r2SCAN+rVV10 predicts that Cs10Nb2Pb5Sn4S8 (Cm, No. 8) has a formation energy from the elements of -0.89 eV atom⁻¹.

r2SCAN+rVV10 gives germanium disulphide (Pnma, No. 62) a formation energy from the elements of -0.37 eV atom⁻¹. Experimentally, GeS2 (P21/c) has a formation enthalpy of -125 kJ/mol (at 298 K, by fluorine bomb calorimetry).

r2SCAN predicts that Li2IrTeSe5 (P-1, No. 2) has a formation energy from the elements of -0.60 eV atom⁻¹.

r2SCAN+U gives CdInMoO4 (Imma) a formation energy from the elements of -1.78 eV atom⁻¹.

r2SCAN predicts that NiAu3 (P4/nmm, No. 129) has a formation energy from the elements of 0.04 eV atom⁻¹.

r2SCAN gives Co7Ge2 (C2/m, No. 12) a formation energy from the elements of 0.03 eV atom⁻¹.

r2SCAN+rVV10 gives Hf2SnO5 (P21/c) a formation energy from the elements of -3.24 eV atom⁻¹.

r2SCAN+rVV10 predicts that MgCd3Te4 (P-43m) has a formation energy from the elements of -0.64 eV atom⁻¹.